We ran DFT-HSE06 on Ag2SiSe3 in No. 15 and found that its atomic volume is 25.5 Å3/atom.
When BaIn2 in No. 74 is calculated with DFT-HSE06, the atomic volume is 32.6 Å3/atom.
We ran DFT-PBEsol on MgMnPt2 in No. 47 (pressure: 4.5 GPa) and found that its atomic volume is 14.4 Å3/atom.
When Ni2AgAl3 in No. 10 is calculated with DFT-r2SCAN, the atomic volume is 13.1 Å3/atom.
When Ni2AgCuIn2 in No. 156 (-1% isotropic strain within the (11-20) plane) is calculated with HSEsol, the atomic volume is 14.5 Å3/atom.
We ran DFT-PBEsol on Rh5Cd in P4/mmm and found that its atomic volume is 14.3 Å3/atom.
We ran DFT-PBEsol on Zr2Co2Ag in No. 71 (-0.75% isotropic strain within the (001) plane) and found that its atomic volume is 15.8 Å3/atom.
When Ti5MoN6 in No. 189 is calculated with PET-OMat-S (machine-learned potential), the atomic volume is 9.8 Å3/atom.
We ran DFT-PBEsol on TiPt2Ge3 in Pm and found that its atomic volume is 16.5 Å3/atom.
When TiNb in No. 65 is calculated with MACE-MPA-0 (machine-learned potential) (remark: doubtful: it relaxed to a cell whose proportions differ from the given one's by over 8%), the atomic volume is 17.7 Å3/atom.
When Fr2KAsH2F4 in No. 139 is calculated with MS-PBEl, the atomic volume is 21.6 Å3/atom.
We ran r2SCAN+rVV10 on CaNi2AgZn2 in No. 164 and found that its atomic volume is 16.3 Å3/atom.
When Hf4AuC2As in No. 187 is calculated with SCAN, the atomic volume is 15.8 Å3/atom.
We ran r2SCAN+rVV10 on ordered Cd0.25Zn0.75Se0.5Te0.5 in No. 160 and found that its atomic volume is 26.7 Å3/atom.
We ran DFT-HSE06 on ZrSi2-type HfSi2 and found that its atomic volume is 16.2 Å3/atom. In experiments on it, the volume is 16.23 Å³/atom (diffraction).
When AgCu5 in No. 123 (pressure: 20 GPa) is calculated with DFT-r2SCAN, the atomic volume is 11.2 Å3/atom.
We ran DFT-r2SCAN on ordered Ba0.8Ca0.2Se in No. 166 and found that its atomic volume is 34.5 Å3/atom.
We ran HSE06+D3(BJ) on MoBr6 in No. 162 (pressure: 4.5 GPa) and found that its atomic volume is 23.8 Å3/atom.
When LiInTe2 in No. 164 ([11-20] axis strained uniaxially by +0.75%) is calculated with DFT-HSE06, the atomic volume is 27.0 Å3/atom.
When HgCd4S2Te3 in R3m is calculated with DFT-PBEsol, the atomic volume is 30.3 Å3/atom.
We ran SevenNet-l3i5 (machine-learned potential) on InAl2N2P in Cm and found that its atomic volume is 15.3 Å3/atom.
When V5WC3 in No. 156 is calculated with MACE-MPA-0 (machine-learned potential), the atomic volume is 11.2 Å3/atom.
When SrMg2TeO6 in No. 148 (pressure: 5 GPa) is calculated with DFT (LDA), the atomic volume is 12.0 Å3/atom.
When CuAgAl2Br8 in No. 5 is calculated with PET-OMat-S (machine-learned potential), the atomic volume is 34.6 Å3/atom.
When Ga3Al3B2P8 in R3m is calculated with DFT-r2SCAN, the atomic volume is 18.2 Å3/atom.
When CdZn5S4Se2 in No. 156 is calculated with Stillinger-Weber (force field), the atomic volume is 21.6 Å3/atom.
When Ca3As2 in No. 164 is calculated with PET-OMAD-S (machine-learned potential), the atomic volume is 26.8 Å3/atom.
When MnSi in Pm-3m is calculated with PET-OMAD-S (machine-learned potential), the atomic volume is 10.6 Å3/atom. As measured, MnSi (P213) has a volume of 11.82 Å³/atom (diffraction).
We ran WC on ordered Cs0.5K0.5Na0.5Li0.5Te in No. 25 and found that its atomic volume is 34.9 Å3/atom.
When LaTaO4 in No. 15 is calculated with DFT-PBEsol, the atomic volume is 13.5 Å3/atom. Measurements on LaTaO4 (Cmc21) find a volume of 13.72 Å³/atom (diffraction).
When ordered In0.25Ga0.25Al0.5Sb in No. 38 is calculated with DFT-PBEsol, the atomic volume is 30.3 Å3/atom.
When Co2Ga2Ge in P-3m1 is calculated with DFT-PBEsol, the atomic volume is 13.2 Å3/atom.